Simulation summary

Mo6SnPb (space group Pm-3), +0.75% biaxial strain in the (001) plane; PBEsol; D(E) averaged from about 0.2 eV below to about 0.2 eV above EF: 0.592 states/eV per atom; E_strain: 2.453 meV atom⁻¹; mean in-plane stress σ∥ (positive = tensile): 3.220 GPa
NpNi2Sn2 (space group I4/mmm); PBEsol+SOC; net magnetic moment μ: 0.00 μB/atom
MnAu3 (space group Pm-3m); SevenNet-l3i5 (machine-learned potential) (remark: not the ground state); incompressibility: 130 GPa
RuIrNi2Cu8 (space group I4/mmm); r2SCAN; D(E) averaged from about 0.4 eV below to about 0.4 eV above EF: 0.801 states/eV per atom; Hill-averaged shear modulus GH: 65.68 GPa; Hill-averaged Young's modulus: 177.5 GPa; single-crystal elastic constant C11: 273.3 GPa; single-crystal elastic constant C12: 166.4 GPa; single-crystal elastic constant C13: 175.3 GPa
K2Li2HfTe4 (space group C2/m); HSE06; computed band gap Eg: 1.10 eV
YTa7O19 (space group P-6c2), (0001) biaxial strain, ε = +1.5%; PBEsol; volume per atom: 12.5 Å^3/atom
K2SiAsP (space group Ima2), -0.8% [001] uniaxial strain; HSE06; lattice parameter a: 6.236 Å; b-axis length: 13.19 Å; lattice parameter c: 6.922 Å; mass per unit volume: 2.474 g/cm³; mean nearest-neighbour distance: 2.726 Å; shortest bond length from As to its first coordination sphere: 2.372 Å
Cd3BaO4 (space group Cmmm); HSE06 (remark: doubtful); computed band gap Eg: 0.84 eV
CoPd2PtTe6 (space group R-3), at 1.5 GPa; PBEsol; D(E) averaged from about 0.2 eV below to about 0.2 eV above EF: 0.473 states/eV per atom
BAlPSb (space group Fmm2); PET-OMat-S (machine-learned potential); volume per atom: 19.5 Å^3/atom
Ti6PdIn (space group Pm-3), at 1.5 GPa; PBEsol; D(E) averaged from about 0.2 eV below to about 0.2 eV above EF: 1.273 states/eV per atom
SrGeBr6 (space group R-3m); PBEsol; enthalpy of formation: -1.21 eV per atom
Zn7S5SeTe (space group R3m); LDA; D(E) averaged from about 0.4 eV below to about 0.4 eV above EF: 0.138 states/eV per atom
La2In2SeS5 (space group Cm); PET-OMat-S+D3(BJ) (machine-learned potential); Hill-averaged shear modulus GH: 14.26 GPa; Hill-averaged Young's modulus: 38.40 GPa; VRH Poisson's ratio: 0.346
1T-SnSe2; r²SCAN+rVV10; volume per atom: 26.4 Å^3/atom [experimental value: volume 25.74 Å³/atom (diffraction)]
TaPdCuIn (space group F-43m); vdW-DF-cx (remark: without LO-TO splitting); highest phonon wavenumber at q = 0 (without LO–TO splitting): 183 cm-1
In2Al4As3P3 (space group P3m1); PET-OMAD-S+D3(BJ) (machine-learned potential); single-crystal elastic constant C44: 28.00 GPa; VRH Poisson's ratio: 0.306; empirically predicted hardness HV: 4.960 GPa; aggregate compressional wave velocity VP: 5.409 km/s; transverse acoustic velocity vT in polycrystalline form: 2.862 km/s; ΘD (elastic): 336.8 K
C7H12Cl6N6O6 (space group C2), at 3 GPa; PET-OMat-S+D3(BJ) (machine-learned potential) (remark: without LO-TO splitting); highest phonon wavenumber at q = 0 (without LO–TO splitting): 3651 cm-1
Ru5Ge (space group Cmmm); PBEsol; D(E) averaged from about 0.2 eV below to about 0.2 eV above EF: 1.064 states/eV per atom
Mn2CoGe (space group P4/mmm); HSE03 (remark: doubtful: it relaxed to a cell whose proportions differ from the given one's by over 8%); computed band gap Eg: 0.00 eV
Na2LiSbS4 (space group I-4); LDA; volume per atom: 22.3 Å^3/atom
VPd3 (space group Pm-3m), +1% biaxial strain in the (001) plane; r²SCAN-L (remark: doubtful); mean Fermi speed: 2.527 10⁵ m/s
BiO2 (space group C2/c); PET-OMat-S (machine-learned potential); incompressibility: 66 GPa
SrCu2O2 (space group I41/amd), (100) biaxial strain, ε = +1%; HLE16; computed minimum direct band gap: 2.323 eV [experimental value: unstrained SrCu2O2 (I41/amd): band gap 3.3 eV (298 K)]